First-principles data

compound, symmetry, case, method, remark, result, lab value
zincblende gallium phosphide, -, -, PBE, -, atomic volume 20.8 Å^3/atom, volume 20.24 Å³/atom (diffraction)
Ba3HfTi2O9, Amm2, -1% [001] uniaxial strain, MACE-MPA-0 (machine-learned potential), -, E(ε) − E(0) 0.731 meV/atom; applied uniaxial stress (σ > 0 for tension) -1.739 GPa, -
bcc iron, Im-3m, -, optB88-vdW, -, atomic volume 11.2 Å^3/atom, volume 11.84 Å³/atom (diffraction)
GaAlNP, P3m1, (0001)-plane biaxial strain: -1%, r²SCAN, -, atomic volume 14.8 Å^3/atom, -
CrCuSeTe, P3m1, +1.6% [0001] uniaxial strain, PBEsol, doubtful, mean ε_trans -0.593 %, -
Sn2ZrS6, P-3m1, on the lattice of Sn2PtS6, PBE+D3(BJ), -, average nearest-neighbour interatomic distance 2.558 Å; ⟨d⟩ from the Zr site to its 6 NNs 2.549 Å, -
InGa2AlO6, R3, R3 order with 23% unlike pairs, PET-OMAD-S (machine-learned potential), -, atomic volume 10.1 Å^3/atom, -
Sn2FeNbO6, P4/mmm, at 1.5 GPa, PBEsol, -, density of electronic states g(E) within roughly 0.2 eV on either side of the Fermi level 0.340 states/eV per atom; near-EF spin polarization -64.16 %; maximum spin magnetic moment on a single atom 2.272 μ_B, -
cubic strontium stannate, Pm-3m, -, PBE, -, wavenumber of the lowest-lying optical phonon at the Brillouin zone centre (negative if imaginary) 54.71 cm⁻¹; average electronic part of the relative permittivity 4.423, -
Ca2ZrTiO6, P4/mmm, -, MACE-MPA-0 (machine-learned potential), without LO-TO splitting, maximum zone-center phonon frequency (no LO-TO splitting) 811 cm⁻¹, -
2H-SiGe, -, (0001)-plane biaxial strain: -2.4%, PBEsol, -, unit cell dimension a 3.807 Å; unit cell dimension c 6.491 Å; density 4.106 g/cc; average nearest-neighbour interatomic distance 2.355 Å; shortest Ge–neighbor distance in the first coordination shell 2.355 Å; d_max from Ge to its first coordination shell 2.399 Å, -
MgFeF5, C2/c, -, PBE+U, -, maximum spin magnetic moment on a single atom 4.440 μ_B, -
CdMnTe2, P-4m2, -, LDA+U, -, maximum spin magnetic moment on a single atom 4.437 μ_B, -
beta-gallium selenide, -, -, PET-MAD-S 1.6+D3(BJ) (machine-learned potential), without LO-TO splitting, maximum zone-center phonon frequency (no LO-TO splitting) 304 cm⁻¹, "highest zone-centre phonon 306.4 cm⁻¹ (hexagonal layered (beta), single crystal, Raman scattering)"
Hf3NbO8, P-4m2, +2% biaxial strain in the (001) plane, PBEsol, doubtful: it includes the strain energy of another functional's geometry, E(ε) − E(0) 35.82 meV/atom, -
NiSbTe4, P2/m, -, LDA, -, density of electronic states g(E) within roughly 0.2 eV on either side of the Fermi level 0.592 states/eV per atom; arithmetic mean of the Voigt and Reuss shear moduli 18.55 GPa; isotropic Young's modulus in the Voigt–Reuss–Hill (VRH) scheme 50.16 GPa, -
Ge3Si, P3m1, -, LDA, -, atomic volume 21.2 Å^3/atom, -
Li2GeO3, Cmc21, "-2.4% biaxial strain in the (001) plane, other dimensions held", PET-MAD-S 1.6 (machine-learned potential), -, E(ε) − E(0) 7.432 meV/atom; direction-averaged in-plane stress σip (positive for tension) -4.994 GPa, -
Na2AuP, Cmcm, +1% [001] uniaxial strain, PBE, -, atomic volume 22.3 Å^3/atom, -
Hg4CBr4, I4/mmm, -, PBE, -, ΔEf 0.29 eV/atom, -
InAlN2, P3m1, -, LDA, -, atomic volume 12.5 Å^3/atom, -
SrO (strontium oxide), -, two-dimensional structure, r²SCAN, -, CBM depth below vacuum 0.95 eV, -
FeCoNi2, F-43m, under 9 GPa, WC, -, magnetization M 1.37 μ_B/atom, -
SrCd2O3, Cmmm, -, CHGNet 0.3.0 (machine-learned potential), without LO-TO splitting, maximum zone-center phonon frequency (no LO-TO splitting) 559 cm⁻¹, -